DFT results

compound, symmetry, system, functional, atomic volume [Å³/atom], observed
Pt2RuZn3Zr3, "P-62m, hexagonal", -, DFT-PBEsol, 17, -
Ag2HOCl, P4mm, -, rVV10, 16, -
WMo2, Fd-3m, -, DFT (r2SCAN), 16, -
As3Ga2In, "C222, orthorhombic", -, GFN1-xTB (tight binding), 24, -
Sr2CdO3, I4/mmm, -, DFT (r2SCAN), 16, -
F6InNaSn, "P312, trigonal", -, PET-MAD-S 1.6 (machine-learned potential), 18, -
bismuth sulfide, "R-3c, rhombohedral", -, PET-OMat-S+D3(BJ) (machine-learned potential), 27, Bi2S3 (Pnma): volume 25.35 Å³/atom (diffraction)
ordered PbS0.8Te0.2, "R-3m, rhombohedral", +2% biaxial strain in the (11-20) plane, hybrid DFT (HSE06), 29, -
Cd3In2O6, "R3m, rhombohedral", -, r2SCAN+D3(BJ)-ATM, 15, -
CsI4K2Tl, "P2/m, monoclinic", -, hybrid DFT (HSE06), 49, -
HfN3NbZr, "P3m1, trigonal", -, optPBE-vdW, 12, -
α-AuTi, -, +2.4% uniaxial strain along [001], DFT-PBEsol, 17, unstrained AuTi (Pm-3m): volume 17.23 Å³/atom (diffraction)